r2SCAN meta-GGA predicts that a Nb atom occupying a vanadium lattice site (Nb$_{V}$) (site 2 of 3) in Ni$_{3}$RuSi$_{5}$V$_{3}$ in R3m, No. 160 (1-in-9 replacement) has a substitution energy E$_{sub}$ of 0.0 eV. vdW-DF-cx gives a Ge atom occupying a B lattice site (Ge$_{B}$) in BLiO$_{3}$Sr in P2$_{1}$/c, No. 14 (1-in-4 replacement) a total magnetic moment per cell of 1 μB and a highest spin moment of any atom of 0.427 μB. HSE06 hybrid DFT gives AgAuSe$_{4}$SnSr in C2, No. 5 an atomic volume of 29 Å^3/atom. GAM predicts that a Cl atom occupying an O lattice site (Cl$_{O}$) (next to 3 Lu) in LuO$_{6}$ScY$_{2}$ in P$\bar{6}$m2, No. 187 (1-in-18 replacement) (remark: doubtful: it includes the strain energy of another functional's geometry) has a substitution energy E$_{sub}$ of 5.9 eV. DFT (PBEsol) predicts that a neutral Fe vacancy defect (Vac$_{Fe}$) (next to 8 Ni and 4 Pt) in CoFe$_{2}$Ni$_{3}$Pt$_{2}$ in P4mm, No. 99 (32-atom supercell) has an electronic density of states near the Fermi level (within about 0.4 eV) of 0.939 states/eV per atom, a degree of spin polarisation around E$_{F}$ of -45.03 %, a total magnetic moment per cell of 37.17 μB and a highest spin moment of any atom of 2.936 μB. r2SCAN meta-GGA gives neutral antisite In on the Sb sublattice (In$_{Sb}$) (site 3 of 4) in AsGa$_{3}$In$_{2}$Sb$_{4}$ in Imm2, No. 44 (relative to the pure elements, supercell of 30 atoms) an E$_{f}$ of 1.5 eV. HSE06 hybrid DFT predicts that an O$_{6}$TaTi$_{2}$(001) slab in P4$_{2}$/mnm, No. 136 (d$_{slab}$ = 8.9 Å) (remark: doubtful: it includes the strain energy of another functional's geometry) has a surface energy σ of 1.1 J/m^2. MS-B86bl gives BiNiTe in Pmn2$_{1}$, No. 31 (remark: doubtful: it includes the strain energy of another functional's geometry) a formation enthalpy of -0.2 eV/atom. DFT-LDA gives a neutral O interstitial in HfSn3O8 in Cm (36-atom cell, from the pure elements) (remark: doubtful: it includes the strain energy of another functional's geometry) an E$_{f}$ of 0.7 eV. MACE-MPA-0 (machine-learned potential) gives LaScO$_{3}$ (lanthanum scandate) in P$\bar{6}$m2, No. 187 a formation enthalpy of -3.4 eV/atom. HSE06 hybrid DFT gives Zr2Ti2Si3GeTe4 in Fmm2 (remark: doubtful: it relaxed to a cell whose proportions differ from the given one's by over 8%) a formation enthalpy of -0.8 eV/atom. r2SCAN meta-GGA gives FeGe (iron germanide) in Pm$\bar{3}$m, No. 221 a VRH shear modulus G of 49.56 GPa, a VRH-averaged elastic modulus E of 137.8 GPa, an elastic modulus C$_{11}$ of 381.0 GPa, an elastic modulus C$_{12}$ of 123.0 GPa, an elastic modulus C$_{44}$ of 22.73 GPa and an aggregate shear-wave velocity V$_{S}$ of 2.329 km s⁻¹. SOGGA gives Mg$_{5}$Rh$_{6}$Si in Cmmm, No. 65 an electronic density of states near the Fermi level (within about 0.4 eV) of 0.520 states/eV per atom. PBEsol+D3(BJ) gives AsBaBiCaCd in Cmc2$_{1}$, No. 36 (remark: doubtful: it includes the strain energy of another functional's geometry) a formation enthalpy of -0.9 eV/atom. r2SCAN meta-GGA gives a neutral N vacancy defect (Vac$_{N}$) in NO$_{2}$Zr$_{6}$ in Pnnm, No. 58 (36-atom supercell) an average outward displacement of the defect's nearest neighbors of 0.052 Å and a max. displacement of host atoms of 0.080 Å. DFT (PBEsol) gives neutral antisite Pt on the Sc sublattice (Pt$_{Sc}$) (site 2 of 2) in HfPt$_{12}$Sc$_{3}$ in P4/mmm, No. 123 (32-atom supercell) an electronic density of states near the Fermi level (within about 0.4 eV) of 0.687 states/eV per atom. DFT (PBEsol) predicts that a Cl atom occupying a S lattice site (Cl$_{S}$) in HgMgS$_{2}$ in I$\bar{4}$2d, No. 122 (1-in-16 replacement) has a substitution energy E$_{sub}$ of 0.1 eV. SOGGA gives Sn substituting for Cr (next to 2 Cr and 6 V) in V3Cr3Mn2 in Pmmm (1 in 12) an electronic density of states near the Fermi level (within about 0.4 eV) of 0.668 states/eV per atom. DFT (PBEsol) gives Be$_{2}$STe$_{3}$Zn$_{2}$ in Cm, No. 8 a bulk modulus K of 59 GPa. When Mg2Si (Fm-3m) is measured, the volume is 21.22 Å³/atom (diffraction). r2SCAN+rVV10 predicts that beta-magnesium silicide has an atomic volume of 21 Å^3/atom. optB88-vdW predicts that S$_{7}$Sn$_{4}$Te in Pm, No. 6 has an electronic density of states near the Fermi level (within about 0.4 eV) of 0.145 states/eV per atom. DFT (PBEsol) gives a neutral interstitial C atom (C$_{i}$) in As$_{4}$Ba$_{2}$Cu$_{3}$Mg in P$\bar{4}$m2, No. 115 (relative to the pure elements, supercell of 30 atoms) an E$_{f}$ of 3.6 eV. r2SCAN meta-GGA predicts that a neutral Ba vacancy defect (Vac$_{Ba}$) in BaCu$_{2}$Rh in R3m, No. 160 (relative to the pure elements, supercell of 32 atoms) has an E$_{f}$ of 3.0 eV. DFT (PBEsol) predicts that a Pb atom occupying a Ga lattice site (Pb$_{Ga}$) (site 2 of 2) in AlGa$_{3}$Sb$_{4}$ in Amm2, No. 38 (16.7% Pb substitution) has a calculated energy separation between the highest filled and lowest empty states of 0.000 eV.